DFT results

AgAl [P-6m2] / PBEsol / density of states within about 0.2 eV of the Fermi level 0.241 states/eV per atom / mean Fermi velocity 9.846 10⁵ m/s / shear modulus (Hill average) 36.19 GPa / Young's modulus (Hill average) 97.50 GPa / elastic constant C11 145.9 GPa / elastic constant C12 81.99 GPa
Hf3TiN4 [P4/mmm] / HSE06 / calculated band gap 0.00 eV
rhombohedral ordered Mg0.5Zn0.5Se [R-3m, No. 166], -3.6% uniaxial strain along [0001] / MACE-MPA-0 (machine-learned potential) / energy relative to the unstrained cell 8.076 meV/atom / uniaxial stress, positive in tension -3.522 GPa
hexagonal W2VN3 [P-6m2, No. 187] / RPBE / formation energy -0.51 eV/atom
face-centered cubic platinum / GFN1-xTB (tight binding) / elastic constant C11 194.9 GPa / elastic constant C12 194.0 GPa / elastic constant C44 -32.93 GPa [experiment: C11 347 GPa (fcc), C12 250.7 GPa (single crystal, 300 K), C44 76.5 GPa (fcc)]
tetragonal MgPbSe2 [P4/mmm, No. 123] / revPBE (remark: doubtful: it includes the strain energy of another functional's geometry) / energy of mixing from PbSe and MgSe in the Fm-3m structure 130.4 meV/atom
CuAu-type In0.5Ga0.5P, -1.5% biaxial strain in the (001) plane / LAK / volume 23.3 Å³/atom
trigonal Au2PdIn [P3m1, No. 156] / PBEsol / calculated band gap 0.00 eV
cubic diamond (carbon) / PBEsol / static dielectric constant 5.9 [experiment: static permittivity 5.5 (diamond, 298 K)]
zinc blende ZnS, +1.6% biaxial strain in the (001) plane / LDA / hole mass (harmonic mean over directions) 0.332 m_e / energy relative to the unstrained cell 2.943 meV/atom / mean in-plane stress, positive in tension 1.555 GPa [experiment: unstrained ZnS (zincblende, F-43m): hole mass 0.59 m_e (300 K)]
hcp rhenium [P6_3/mmc, No. 194], +3% biaxial strain in the (10-10) plane / PBE (remark: doubtful) / mean Fermi velocity 4.844 10⁵ m/s
cubic titanium monocarbide, -1.5% uniaxial strain along [111] / PET-MAD-S 1.6 (machine-learned potential) / volume 10.2 Å³/atom [experiment: unstrained TiC (Fm-3m): volume 10.13 Å³/atom (diffraction)]
TiTa3Al2C2 [P3m1] / PBEsol / lowest optical phonon at the zone centre (negative if imaginary) 68.50 cm⁻¹ / resistivity from phonons at 300 K (in the basal plane) 15.35 μΩ cm / resistivity from phonons at 300 K (along c) 63.45 μΩ cm / electron-phonon coupling constant λ 0.330 / electrons' mean free path at 300 K 8.636 nm
tetragonal IrPtAl2 [P4/mmm, No. 123] / PBEsol / elastic constant C13 182.3 GPa / elastic constant C33 271.9 GPa / elastic constant C44 97.70 GPa / Drude plasma energy (mean over directions) 6.389 eV / Drude plasma energy (in the basal plane) 5.153 eV / Drude plasma energy (along c) 8.328 eV
ZrMo2 Laves phase, at 2.5 GPa / EAM (force field) / volume 17.9 Å³/atom [experiment: ZrMo2 (Fd-3m) at ambient pressure: volume 18.20 Å³/atom (diffraction)]
Hf2Ge [I4/mcm], +1.5% biaxial strain in the (001) plane / PBEsol / strain normal to the (001) plane -0.926 %